Calculations on the point defect Nb_Sn in SnWO5 (Pmc2_1, no. 26) (1 in 4) with DFT (PBEsol) yield a substitutional energy of -4.66 eV.

With DFT (PBEsol), we obtain for trigonal tellurium a unit-cell parameter a of 4.297 angstrom, a length of lattice vector c of 5.950 angstrom and a mass per unit volume of 6.682 g cm⁻³. As measured, it has a = 4.45 Å (A8, 293 K) and a density of 6.24 g/cm³ (hexagonal-rhombohedral, metallic).

Calculations on the neutral point defect V_Zr in ZrN (zirconium(III) nitride) (I4/mmm, no. 139) (under -3% of biaxial strain in the (001) plane, 32-atom cell, Zr-rich) with SevenNet-0 (machine-learned potential) yield a formation energy E_f of 2.58 eV.

With PET-MAD-S 1.6 (machine-learned potential), we obtain for InGa2AlSb4 (Ima2) a bulk elastic modulus of 47 GPa.

With PBE+D3(BJ), we obtain for a neutral Te-on-Se antisite in PtSeTe (P3m1) (27-atom cell) a mean density of states in a window of roughly ±0.4 eV centred on EF of 0.337 states/eV per atom.

With PBE+D3(BJ), we obtain for the neutral point defect V_O (next to 2 Ge and 1 Sn) in ordered Sn0.5Ge0.5O2 (I4_1md, no. 109) (36-atom cell) a calculated width of the largest electronic gap close to EF of 0.632 eV and a calculated highest occupied to lowest unoccupied eigenvalue gap of 0.632 eV.

With DFT (PBE), we obtain for an ordered Mg0.5Zn0.5O(100) slab (Ama2, no. 40) (8.2 Å film) a γ_surf of 1.28 J/m2.

With DFT (PBEsol), we obtain for Al2NP (P3m1) (under +1% of biaxial strain in the (0001) plane (on the ordered crystal's own axes)) a unit-cell parameter a of 3.490 angstrom and a length of lattice vector c of 5.741 angstrom.

Calculations on ordered Ge1.5Sn1.5N4 (R-3m, no. 166) with PET-OMAD-S (machine-learned potential) yield an elastic-constant Debye temperature TD of 605.8 K.

Calculations on an ordered Sn0.5Ge0.25Si0.25(010) slab (Cm, no. 8) (11.0 Å film) with DFT-LDA yield a vacuum work function of 4.31 eV.

With DFT (PBEsol), we obtain for the point defect Hg_In in InSc3O6 (R3, no. 146) (1 in 4) a unit-cell parameter a of 5.379 angstrom, a length of lattice vector c of 14.35 angstrom, a ⟨dNN⟩ (dopant site, 6-fold coordination) of 2.311 angstrom and a relative change in volume per atom of 0.811 %.

Calculations on AgCu2Al3O6 (C2/m, no. 12) with DFT (PBEsol) yield a V/N of 10.3 Å^3/atom.

With DFT (PBEsol), we obtain for ZnSiO3 (zinc metasilicate) (R3c, no. 161) a V/N of 8.4 Å^3/atom. Experiment gives ZnSiO3 (C2/c) a volume of 11.05 Å³/atom (diffraction).

With DFT-LDA, we obtain for the (10-10) facet of CuSe (cupric selenide) (P6_3/mmc, no. 194) (13.4 Å film) (remark: doubtful: it includes the strain energy of another functional's geometry) a γ_surf of 0.79 J/m2.

Calculations on BiInSe2Te (R3m) with PBE+D3(BJ) yield a V/N of 28.4 Å^3/atom.

Calculations on a 2D form of TiGePTe2 (R3m, no. 160) (3 layers) with PBE+D3(BJ) yield a mean density of states in a window of roughly ±0.2 eV centred on EF of 0.445 states/eV per atom.